antimony tetroxide (#15), using the BiO<sub>2</sub> cell parameters / GLLB-SC / calculated E<sub>g</sub>: 3.0 eV [lab value: unstrained SbO2 (phase not stated): optical gap = 2.95 eV (UV spectroscopy)]
intermetallic CdZn<sub>7</sub> (#225) / r2SCAN / DOS near E<sub>F</sub> (about ±0.2 eV): 0.305 states/eV per atom
NaCu2InTiSe4 (P-42m) / r2SCAN / average electron effective mass: 0.69 m_0
tungsten titanium vanadium oxide (WTi<sub>2</sub>VO<sub>8</sub>) (#10) / r2SCAN / DOS near E<sub>F</sub> (about ±0.4 eV): 0.324 states/eV per atom / spin polarization ratio near the Fermi energy: 31.24 % / maximum atom-resolved spin moment: 1.716 μB
Pt3Ni4Cu (I4/mmm), at 15 GPa / rVV10 (remark: doubtful) / atomic volume: 12 A^3/atom
C<sub>10</sub>H<sub>8</sub>Br<sub>2</sub>F<sub>2</sub>N<sub>2</sub>Pd (#2) / rVV10 (remark: doubtful) / hole conductivity effective mass (directional harmonic mean): 3.295 m_0
lithium cadmium gallium sulfide (LiCd<sub>2</sub>GaS<sub>4</sub>) (#82) / PBEsol+D3(BJ) / calculated min. direct gap: 1.869 eV
intermetallic Nb<sub>6</sub>V<sub>5</sub>Ni (#71) / PBEsol / calculated E<sub>g</sub>: 0.0 eV
tetragonal strontium stannate / r2SCAN / atomic volume: 13 A^3/atom [lab value: SrSnO3 (Pnma): volume = 13.13 Å³/atom (diffraction)]
C<sub>6</sub>H<sub>12</sub>Se<sub>2</sub> (#2) / HSE06+D3(BJ) / calculated E<sub>g</sub>: 2.7 eV
lithium cyanide (#62) / GLLB-SC / calculated E<sub>g</sub>: 9.4 eV
intermetallic Cd<sub>2</sub>Al<sub>3</sub> (#164) / PBEsol / atomic volume: 21 A^3/atom
SeS (P1), +1% biaxial strain in the (001) plane / PET-MAD-S 1.6+D3(BJ) (machine-learned potential) (remark: doubtful: it relaxed to a cell whose proportions differ from the given one's by over 8%) / strain-induced change in total energy: 0.231 meV per atom / average in-plane stress (tensile positive): 0.118 GPa
zinc indium nitride (Zn<sub>7</sub>InN<sub>2</sub>) (#123) / PBEsol (remark: doubtful) / DOS near E<sub>F</sub> (about ±0.2 eV): 0.307 states/eV per atom
intermetallic Sc<sub>3</sub>Cd<sub>2</sub>In (#123) / r2SCAN / bulk modulus B: 74 GPa
HfSn<sub>7</sub>B<sub>4</sub>N<sub>4</sub> (#8) / r2SCAN / DOS near E<sub>F</sub> (about ±0.4 eV): 0.221 states/eV per atom
intermetallic Ir<sub>2</sub>HgGa (#225) / LDA / ΔH<sub>f</sub>: 0.2 eV/atom
MnPd3Ag4 (Immm) / r2SCAN / calculated E<sub>g</sub>: 0.0 eV
Pt2Al3 (P-3m1), +1.2% uniaxial strain along [0001] / HSE06 / DOS near E<sub>F</sub> (about ±0.2 eV): 0.149 states/eV per atom / strain-induced change in total energy: 1.872 meV per atom / σ (uniaxial, tension positive): 3.081 GPa
lead zinc sulfide (Pb<sub>2</sub>Zn<sub>3</sub>S<sub>5</sub>) (#160) / TASK / calculated E<sub>g</sub>: 1.8 eV
Ti3MoGe2 (P-3m1) / PBEsol / DOS near E<sub>F</sub> (about ±0.2 eV): 0.729 states/eV per atom
chromium aluminum silicide (Cr<sub>6</sub>AlSi) (#123) / PBEsol+SOC (remark: doubtful) / total magnetic moment per atom: 0.6 μB/atom
calcium gallium oxide (Ca<sub>2</sub>Ga<sub>2</sub>O<sub>5</sub>) (#46), -2.4% uniaxial strain parallel to [010] / r2SCAN / onset of the high-absorption region (α ≥ 10/μm): 4.905 eV / R at 589 nm: 10.07 % / refractive index at 589 nm: 1.929 / imaginary refractive index (589 nm): 0.000 / refractive index at 193 nm: 2.353 / imaginary refractive index (193 nm): 0.397
indium tantalate (#63), (001) plane strained biaxially by -1.6% / PBEsol / average electron effective mass: 0.57 m_0